DFT results

## corundum-type vanadium sesquioxide (R-3c, No. 167), uniaxial [1-100] strain of -2%
DFT-PBE results
magnetic moment: 0.00 μB per atom

## Bi2Se2Te, 2D sheet, under an in-plane biaxial strain of +0.8%
DFT-r2SCAN results
ionization energy: 6.15 eV

## HfSnSi (Fdd2), at 1.5 GPa
optB88-vdW results
volume per atom: 19.8 Å³/atom

## CdCuF4 (P4/mmm)
LDA+U results
remark: not the ground state
maximum atom-resolved spin moment: 0.644 Bohr magnetons

## tetragonal Mg6ZnS7 (I-4m2, No. 119)
MACE-MPA-0 (machine-learned potential) results
GH: 20.83 GPa
E_VRH: 55.82 GPa
elastic constant C11: 93.75 GPa
elastic constant C12: 30.99 GPa
elastic constant C13: 50.01 GPa
elastic constant C33: 73.83 GPa

## TiSn2S2Se4 (P3m1), +1% uniaxial strain along [11-20]
PBE+D3(BJ) results
mean ε_trans: -0.272 %

## cubic RhRuZn2 (Fm-3m, No. 225)
DFT-PBE results
remark: without LO-TO splitting
highest Γ-point phonon frequency: 224 cm^-1

## cubic Y3Au3Sb4 (I-43d, No. 220), (001) biaxial strain, ε = -2.4%
DFT-PBEsol results
me*: 0.24 mₑ

## tetragonal La2FeSiO6 (P4/mmm, No. 123)
MACE-MPA-0 (machine-learned potential) results
remark: without LO-TO splitting
highest Γ-point phonon frequency: 813 cm^-1

## tetragonal Ge2CO2 (I-4m2, No. 119), (001) biaxial strain, ε = -0.5%
r2SCAN+D3(BJ) results
strain energy per atom: 0.687 meV/atom
avg. in-plane stress (+ = tension): -1.560 GPa

## hexagonal manganese selenide (MnSe) (P6_3/mmc, No. 194)
DFT-PBEsol results
remark: not the ground state; doubtful
heat of formation: -0.24 eV per atom
lab value: MnSe (Fm-3m): formation enthalpy = -172 kJ/mol

## tetragonal Hf2GeSiO8 (I-4, No. 82)
DFT-PBEsol results
volume per atom: 9.9 Å³/atom

## wurtzite MgSe (P63mc)
DFT-PBEsol results
volume per atom: 26.2 Å³/atom

## trigonal PtAuNi2Si2 (P3m1, No. 156), (0001) plane strained biaxially by -1.5%, remaining dimensions unchanged
DFT (LDA) results
average distance from each atom to its closest neighbor: 2.287 Å
shortest Ni–neighbor distance in the first coordination shell: 2.163 Å
largest Ni–ligand distance in the first coordination shell: 2.874 Å

## L12 PdFe3
MACE-MPA-0 (machine-learned potential) results
GH: 39.59 GPa
E_VRH: 108.5 GPa
elastic constant C11: 156.9 GPa
elastic constant C12: 130.2 GPa
elastic constant C44: 78.61 GPa
ν_VRH: 0.370

## tetragonal NaAlTe2 (I4/mcm, No. 140), ε = +4.5% along [100], all other strain components zero
HSEsol results
remark: doubtful: the step to a band edge, which was taken from another method's bands, may not hold here
theoretical band gap Eg: 2.04 eV

## La2RuAlO6 (P4/mmm), at 5 GPa
DFT-PBE results
magnetic moment: 0.07 μB per atom

## orthorhombic Mn2NiGaAl4 (Pmmm, No. 47)
DFT-PBE results
magnetic moment: 0.60 μB per atom

## orthorhombic Li2PdO2 (Immm, No. 71)
r2SCAN+rVV10 results
theoretical direct band gap: 2.139 eV

## rhombohedral barium titanate
MACE-MPA-0+D3(BJ) (machine-learned potential) results
volume per atom: 13.1 Å³/atom
lab value: volume = 12.84 Å³/atom (diffraction)

## Ba2MnFeO6 (P4/mmm)
SevenNet-0 (machine-learned potential) results
lowest optical phonon frequency at Γ (imaginary shown as negative): -123.3 cm^-1

## cubic Zr3Ag (Pm-3m, No. 221)
DFT-r2SCAN results
density of states N(E) averaged over approximately EF ± 0.2 eV: 1.330 states/eV per atom
average vF: 2.710 10⁵ m/s

## cubic Re3SnC (Pm-3m, No. 221)
optB86b-vdW results
lowest optical phonon frequency at Γ (imaginary shown as negative): -124.6 cm^-1

## monoclinic sodium bismuthate (NaBiO3) (C2/m, No. 12)
DFT-r2SCAN results
me*: 0.39 mₑ

## MnPtAs (P-62m), spins ferromagnetic
DFT-r2SCAN results
density of states N(E) averaged over approximately EF ± 0.4 eV: 0.359 states/eV per atom
spin polarization near EF: 34.45 %
maximum atom-resolved spin moment: 4.001 Bohr magnetons

## tetragonal AuPS4 (I-4, No. 82)
DFT-PBE results
remark: without LO-TO splitting
highest Γ-point phonon frequency: 506 cm^-1

## monoclinic GeSi3 (Cm, No. 8), (001) plane strained biaxially by -3%, remaining dimensions unchanged
DFT-PBEsol results
remark: doubtful
strain energy per atom: 28.15 meV/atom

## trigonal Cd2HgF6 (P-3m1, No. 164), (0001) biaxial strain, ε = +3%
HSE06@PBE results
theoretical band gap Eg: 3.93 eV

## rock-salt TiN (Fm-3m)
r2SCAN+rVV10 results
density of states N(E) averaged over approximately EF ± 0.2 eV: 0.406 states/eV per atom
average vF: 7.328 10⁵ m/s

## orthorhombic AgNbO2S (Ima2, No. 46)
DFT-PBEsol results
directionally averaged hole effective mass (harmonic mean): 0.749 mₑ

## triclinic In4SeS3 (P1, No. 1)
HSE06@PBE results
theoretical band gap Eg: 1.80 eV

## monoclinic WMoSSe3 (Cm, No. 8)
HSE06@PBE results
theoretical band gap Eg: 1.21 eV